First-principles data

Within r2SCAN+U, Ti<sub>5</sub>Na<sub>8</sub>O<sub>14</sub> (space group P-1) is found to have a net magnetization of 0.00 μB per atom. When SiO2 (P3221) is measured, the static permittivity is 4.5 (quartz, at 1.8 GHz). Within r2SCAN+rVV10, low quartz (SiO<sub>2</sub>) is found to have an ε(0) of 4.5. Within r2SCAN+rVV10, Ba3Bi2O6 (space group I4/mmm) is found to have a shear modulus G of 33 GPa and a tensile modulus of 88 GPa. Dy<sub>5</sub>BS<sub>4</sub> (space group I4/m) was studied in r²SCAN, where its cell volume per atom equals 20.8 Å³ per atom. Measurements on LuAlO3 (Pnma) find a density of 8.3 g/cm³ (perovskite, single crystal, Ce-activated). Within HSE, LuAlO3 (space group Pnma) is found to have a calculated minimum direct band gap of 7.74 eV, a D<sub>calc</sub> of 8.36 g/cm³ and an energy above the convex hull of competing phases of 15 meV per atom. AlMoFe<sub>2</sub> (space group Fm-3m) was studied in PBEsol+DMFT at 600 K with a fixed double counting, paramagnetic, where its gap in the paramagnetic DMFT spectral function equals 0.0 eV, its ratio of the DMFT effective mass to the band mass equals 2.11, its coefficient of the T-linear electronic heat capacity per formula unit in DMFT equals 26.3 mJ/(mol K²), its highest DMFT-calculated instantaneous local moment along the quantization axis equals 1.86 μ_B and its DMFT persistent local moment equals 0.74 μ_B. AlHg<sub>2</sub>CuS<sub>4</sub> (space group I-4) was studied in HSE, where its calculated minimum direct band gap equals 1.34 eV and its calculated band-gap energy (incl. SOC) equals 1.32 eV. Within r²SCAN, a RhMnPrSi<sub>2</sub>(105) slab (space group I-4m2) is found to have a surface formation energy of 1.65 J m-2. Within r²SCAN, NiPd4 (space group I4/mmm) is found to have a ΔV/V<sub>0</sub> on N insertion of 8.7 %, an average binding energy E<sub>b</sub> of N inserted into the lattice voids of -0.70 eV, a nitrogen uptake in atoms per formula unit of 1, an energy above competing phases after full N insertion of 120 meV per atom and an abs(ΔV) per N atom added of 6.16 Å^3. Experimentally, PtTi (Pm-3m) has a volume of 16.26 Å³/atom (diffraction). Within r²SCAN, PtTi (space group P4/nmm) (NM calculation) is found to have a cell volume per atom of 16.1 Å³ per atom. NaLaMgH6 (space group P3) was studied in r²SCAN, where its formation energy per atom equals -0.45 eV atom⁻¹. Within r2SCAN+rVV10, a Sn<sub>2</sub>Th<sub>3</sub>N<sub>2</sub>(001) slab (space group C2/m) is found to have a surface formation energy of 1.06 J m-2. Within r2SCAN+rVV10, Zn<sub>3</sub>SeS<sub>2</sub> (space group Cc) is found to have a net magnetization of 0.00 μB per atom. Within GGA-PBEsol, chalcopyrite CuBSe<sub>2</sub> is found to have a D<sub>calc</sub> of 5.83 g/cm³ and an energy above the convex hull of competing phases of 32 meV per atom. Cd2MnI6 (space group P-31m) was studied in r2SCAN+U+rVV10, where its energy above the convex hull of competing phases equals 2 meV per atom. HgCu<sub>4</sub>Sc (space group F-43m) was studied in r²SCAN, where its cell volume per atom equals 14.2 Å³ per atom.